| Compound | Symmetry | System | Method | Remark | Result | expt. |
|---|---|---|---|---|---|---|
| TaW | Cmm2 | - | PET-OMat-S (machine-learned potential) | - | atomic volume 17.1 Å3/atom | - |
| SrCuO2 | Cmcm | - | HISS | - | magnetic moment 0.25 Bohr magnetons per atom | - |
| ZrRuAl2 | Cmcm | - | HSE | doubtful: it includes the strain energy of another functional's geometry | heat of formation -0.64 eV/atom | - |
| RbK2Cu3Cl6 | C2/m | - | GGA-PBEsol | - | calculated Eg 3.12 eV | - |
| K2CaIBr3 | Cm | - | r²SCAN | - | relative permittivity εr (electronic contribution, averaged over directions) 2.887; mean long-wavelength refractive index 1.699 | - |
| RuPSe | P21/c | at 3 GPa | PET-MAD-S 1.6 (machine-learned potential) | without LO-TO splitting | highest Γ-point phonon frequency 381 cm^-1 | - |
| TiHfCN | I-4m2 | - | MACE-MPA-0 (machine-learned potential) | - | softest optical mode frequency at q = 0 (negative if unstable) 162.1 cm^-1 | - |
| ZnCdGe2P3As | P1 | - | r2SCAN+rVV10 | - | heat of formation -0.19 eV/atom | - |
| ZnMn4S2Te3 | R3m | - | r²SCAN | - | largest local spin magnetic moment μ_spin 4.587 μB | - |
| Ca3MgO4 | Cmmm | +1.6% uniaxial strain along [001], other dimensions held | r²SCAN | - | ε(0) 20.7 | Ca3MgO4 (alloy, Fm-3m): static permittivity = 10 (film, 15 nm, capacitance-voltage) |
| KLaPbF6 | P3 | - | SevenNet-0 (machine-learned potential) | - | heat of formation -3.26 eV/atom | - |
| CaInGeH | P3m1 | - | SevenNet-l3i5 (machine-learned potential) | doubtful: it relaxed to a cell whose proportions differ from the given one's by over 8% | heat of formation -0.28 eV/atom | - |
| Ca2HfZrO6 | C2/m | - | optB88-vdW | - | conduction-band effective mass 0.77 m0 | - |
| La2PbSnO6 | R-3 | - | PBEsol+D3(BJ) | - | heat of formation -2.51 eV/atom | - |
| YZnSbO | R-3m | - | rMS-RPBEl | - | mean density of states in a window of roughly ±0.2 eV centred on EF 0.069 states/eV per atom | - |
| NaNiO2 | P21/c | +1.5% shear strain between [100] and [010] | PBEsol+DMFT | - | maximum dynamically screened moment of a d shell in the paramagnetic state 1.000 μB; max. d-shell μ_inst 1.368 μB; quasiparticle mass renormalisation 3.810 | - |